DFT results

* Co3Si (Fm-3m, cubic), neutral silicon antisite on the cobalt site (SiCo) (next to 8 Co), calculated in a cell of 32 atoms: HSE06 hybrid DFT (remark: doubtful: the cells may be in different spin or electronic states, so their differences needn't come from the stated change) D(E) averaged from about 0.4 eV below to about 0.4 eV above EF 0.135 states/eV per atom, spin polarization P close to the Fermi level 67.53 %, total magnetic moment per cell 34.95 μ_B, largest atomic spin magnetic moment 2.202 μ_B
* HgNO3I (Pnma), sheet, 2 layers: r2SCAN meta-GGA ionization potential (IP) 6.89 eV
* Ag2BiInS4 (Pmn21): HSE06 hybrid DFT calculated largest energy gap near the Fermi level 1.868 eV, calculated energy of the lowest unoccupied state relative to the highest occupied state 1.868 eV
* Ca5Pd2 (001) surface (C2/c, monoclinic), d_slab = 7.6 Å: DFT-LDA D(E) averaged from about 0.2 eV below to about 0.2 eV above EF 0.613 states/eV per atom
* Ti2Te2P (R-3m), sheet, 3 layers: rev-vdW-DF2 calculated energy gap 0.00 eV; vs measured: bulk Ti2Te2P (rhombohedral tetradymite type, R-3m): band gap 0 eV (metallic, no gap)
* ordered Cd0.25Zn0.75Te (R3m, rhombohedral), neutral cadmium antisite on the tellurium site (CdTe) (site 4 of 4), 32-atom simulation cell, with respect to the elemental phases: r²SCAN+D3(BJ)-ATM+SOC (remark: doubtful: it includes the strain energy of another functional's geometry) formation energy E_f 3.41 eV
* Ag2BaS2Se2Sn (C2, monoclinic): PET-OMat-S+D3(BJ) (machine-learned potential) average volume per atom 26.1 Å3/atom
* GaPd2SbTi2 (I-42d, tetragonal): DFT (PBEsol) lowest zone-centre optic mode frequency (negative when imaginary) 102.8 cm⁻¹
* BiIrTh (110) surface (F-43m, cubic), d_slab = 7.2 Å: HISS (remark: doubtful: the k-points may have missed a band edge, or a crossing of bands) calculated energy gap 0.18 eV
* Li2Na2NbTa3Te8 (Cm, monoclinic): r2SCAN meta-GGA calculated energy gap 0.63 eV
* B2 uranium arsenide (110) surface, d_slab = 12.2 Å: DFT-LDA (remark: doubtful: it includes the strain energy of another functional's geometry) γ_surf 1.26 J m⁻²
* chalcopyrite cadmium tin arsenide (I-42d, tetragonal), indium atom occupying a tin lattice site (InSn), site fraction 1/8: r2SCAN meta-GGA average distance from the impurity site to the 4 nearest atoms 2.631 Å
* fergusonite yttrium niobate: WC calculated largest energy gap near the Fermi level 3.697 eV, calculated energy of the lowest unoccupied state relative to the highest occupied state 3.697 eV; vs measured: band gap 4.56 eV (monoclinic fergusonite, powder, 300 K, diffuse reflectance)
* MgGeAs2 (I-42d), V substituting for Mg, 1 in 10: r2SCAN meta-GGA (remark: doubtful: the run may have ended in a false, metastable or unconverged electronic or spin state) calculated largest energy gap near the Fermi level 0.771 eV, calculated energy of the lowest unoccupied state relative to the highest occupied state 0.000 eV
* Ag2MgPt5 (C2/m, monoclinic), neutral boron interstitial (B_{i}), calculated in a cell of 32 atoms: HSE06 hybrid DFT D(E) averaged from about 0.4 eV below to about 0.4 eV above EF 0.459 states/eV per atom
* CsScS2 (R3m): DFT (PBEsol) (remark: doubtful) hole eff. mass (directional harmonic avg.) 0.555 m_0